Simulation summary

| Formula | Space group | Method | Mean atomic volume [Å^3/atom] | experimental value |
|---|---|---|---|---|
| tetragonal Bi2O2Te | I4/mmm, No. 139 | PBE | 20.8 | - |
| rhombohedral AgTaO3 | R-3c, No. 167 | PBEsol | 12.0 | AgTaO3 (R3c): volume 12.10 Å³/atom (diffraction) |